DFT results

With r²SCAN, we obtain for a Rb₃V₅O₁₄(0001) slab [P31m] a surface energy of 0.4 J/m². With r2SCAN+rVV10, we obtain for CsK₂ [P6₃/mmc] an average volume per atom of 90 Å³/atom. Experiment gives it a volume of 87.50 Å³/atom (diffraction).